First-principles data

When orthorhombic Ti2PbBaO6 (space group Amm2) (under an applied pressure of 9 GPa) is calculated with GLLB-SC, the calculated smallest direct gap is 3.632 eV.
When tetragonal Ru5Eu2Si9 (space group I4/mmm) is calculated with PBE+U, the volume is 15.3 Å³/atom.
When orthorhombic SnCoCu2Se4 (space group Fmm2) (under an applied pressure of 1.5 GPa) is calculated with DFT (PBEsol), the net moment is 0.00 μB/atom.
When alpha-Si3N4 (space group P31c) (uniaxial strain ε = +1.2% along [0001]) is calculated with DFT (PBE), the lattice constant a is 7.788 Å, the lattice constant c is 5.728 Å, the density is 3.097 g/cm³, the mean distance to the nearest neighbour is 1.743 Å, the shortest distance from Si to its first shell of neighbours is 1.740 Å and the longest distance from Si to its first shell of neighbours is 1.768 Å. When unstrained Si3N4 (α, P31c) is measured, a = 7.76, c = 5.64 Å (powder, X-ray and electron diffraction) and the density is 3.19 g/cm³ (powder, X-ray density, X-ray diffraction).
We ran PET-OMAD-S (machine-learned potential) on trigonal MoSi3C4 (space group P3m1) and found that its elastic constant C44 is 66.82 GPa, its Poisson's ratio (Hill average) is 0.288, its longitudinal speed of sound in a polycrystal is 9.066 km/s, its transverse speed of sound in a polycrystal is 4.950 km/s and its elastic Debye temperature is 741.5 K.
When SnSi3 (space group P-4m2) (+2.4% shear strain between [001] and [100]) is calculated with DFT (LDA) (remark: doubtful: the gap is so narrow that the bands may be crossed or inverted), the calculated smallest direct gap is 0.403 eV.
When orthorhombic NiCoRuSi6 (space group Imm2) is calculated with revPBE (remark: doubtful: it includes the strain energy of another functional's geometry), the energy of formation is -0.32 eV/atom.
We ran AM05 on antiperovskite Sc3InB (space group Pm-3m) (at 3 GPa) and found that its calculated band gap is 0.00 eV.
We ran LAK on rhombohedral GaMn3Li2O8 (space group R-3m) (under an applied pressure of 16 GPa) and found that its net moment is 0.57 μB/atom.
We ran DFT (PBE) on t-ZrO2 ((110) in-plane biaxial strain of -3.6%, no out-of-plane cell relaxation) and found that its lowest optical phonon at the zone centre (negative if imaginary) is 140.2 cm⁻¹, its mean electronic relative permittivity is 5.578 and its long-wavelength refractive index (mean over directions) is 2.362. In experiments on ZrO2 (tetragonal, P42/nmc), the refractive index is 2.05 (film, visible region, approximate). In experiments on unstrained ZrO2 (tetragonal, P42/nmc), the electronic permittivity is 4.9 (average over directions).
We ran PBE+U on trigonal V4Ba5O15 (space group P-3m1) and found that its volume is 13.6 Å³/atom.
When monoclinic TaBiBa2O6 (space group C2/m) ((100) plane strained biaxially by -1.5%) is calculated with WC, the calculated smallest direct gap is 2.393 eV. As measured, TaBiBa2O6 (R-3) has a band gap of 3.2 eV (film, 40 nm, optical absorption).
When tetragonal TiLaO2Se (space group P4/mmm) (lattice parameters set to LaTiO2S values) is calculated with DFT (PBE), the density of states within about 0.2 eV of the Fermi level is 0.370 states/eV per atom.
When AlBNP (space group P3m1) (on the lattice of GaBNP) is calculated with DFT (LDA) (remark: without LO-TO splitting), the top optical phonon is 869 cm-1.
We ran DFT (PBEsol) on trigonal BAlP2 (space group P3m1) and found that its bulk modulus is 108 GPa.
When orthorhombic B4N3As (space group Imm2) is calculated with PBE+D3(BJ), the density of states within about 0.2 eV of the Fermi level is 0.057 states/eV per atom.
When cubic TiAgTl2F6 (space group Fm-3m) is calculated with DFT (PBE) (remark: doubtful), the shear modulus (Hill average) is 2.86 GPa, the Young's modulus (Hill average) is 8.18 GPa, the elastic constant C11 is 29.34 GPa, the elastic constant C12 is 13.71 GPa, the elastic constant C44 is 1.23 GPa and the Poisson's ratio (Hill average) is 0.428.
When trigonal InCuAg (space group P3m1) is calculated with DFT (PBEsol), the energy of formation is 0.10 eV/atom.
When KLaHf2O6 (space group Amm2) (at 8 GPa) is calculated with SevenNet-l3i5 (machine-learned potential), the volume is 13.5 Å³/atom.
We ran PET-OMat-S (machine-learned potential) on hexagonal NbSiC2 (space group P63mc) and found that its energy of formation is 0.13 eV/atom.
We ran DFT (PBE) on hcp Ru (space group P63/mmc) and found that its volume is 13.7 Å³/atom. In the lab, it shows a volume of 13.57 Å³/atom (diffraction).
We ran DFT (r2SCAN) on Hf2Al3C4 (space group P63/mmc) (+1.8% shear strain between [0001] and [1-100]) and found that its mean distance to the nearest neighbour is 2.091 Å, its shortest distance from Al to its first shell of neighbours is 1.919 Å and its longest distance from Al to its first shell of neighbours is 2.050 Å.
When orthorhombic GeSi2O6 (space group C222) (uniaxial strain ε = +1.6% along [001]) is calculated with rigid-ion Morse (force field), the energy relative to the unstrained cell is 1.052 meV/atom and the uniaxial stress, positive in tension is 1.453 GPa.
We ran DFT (LDA) on tetragonal Sn2LaKO6 (space group P4/mmm) (remark: doubtful: it includes the strain energy of another functional's geometry) and found that its energy of formation is -2.49 eV/atom.
When a two-dimensional (2D) nanosheet of NbHfSe4 (+1% in-plane uniaxial strain perpendicular to the shortest lattice vector) is calculated with WC, the work function is 5.08 eV.
We ran DFT (r2SCAN) on body-centered tetragonal In (remark: doubtful: it relaxed to a cell whose proportions differ from the given one's by over 8%) and found that its density of states within about 0.2 eV of the Fermi level is 0.465 states/eV per atom, its mean Fermi velocity is 15.02 10⁵ m/s, its elastic constant C11 is 33.93 GPa, its elastic constant C12 is 48.06 GPa, its elastic constant C13 is 38.65 GPa and its elastic constant C33 is 45.29 GPa. Measurements on In (I4/mmm) find a C11 of 44.5 GPa (single crystal, 293 K), a C12 of 39.5 GPa (single crystal, 293 K), a C13 of 40.4 GPa (tetragonal, single crystal, 300 K, adiabatic) and a C33 of 44.4 GPa (single crystal, 293 K).
When tetragonal ordered Zr0.5Ti0.5O2 (space group I-4m2) (uniaxial strain ε = +1.5% along [001]) is calculated with DFT (PBE) (remark: without LO-TO splitting), the top optical phonon is 640 cm-1. As measured, unstrained Zr0.5Ti0.5O2 (zirconium titanate, Zr/Ti disordered, Pbcn) has a highest zone-centre phonon of 790 cm⁻¹ (powder, Raman spectroscopy).
When orthorhombic ReW2NbS8 (space group Pmm2) (under uniaxial strain of +1.6% in the [001] direction, other dimensions fixed) is calculated with rev-vdW-DF2, the hole mass (harmonic mean over directions) is 0.711 m_e, the energy relative to the unstrained cell is 3.110 meV/atom and the uniaxial stress, positive in tension is 3.565 GPa.
We ran DFT (PBEsol) on hexagonal WNbTa2C4 (space group P-6m2) and found that its calculated band gap is 0.00 eV.
When V2TaWC4 (space group C2/m) is calculated with PET-OMat-S (machine-learned potential) (remark: without LO-TO splitting), the top optical phonon is 692 cm-1.
We ran DFT (PBEsol) on tetragonal ordered GaP0.25As0.75 (space group P-4m2) and found that its energy of formation is -0.33 eV/atom.
When skutterudite Fe4LaAs12 is calculated with DFT (PBE), the energy of formation is -0.38 eV/atom.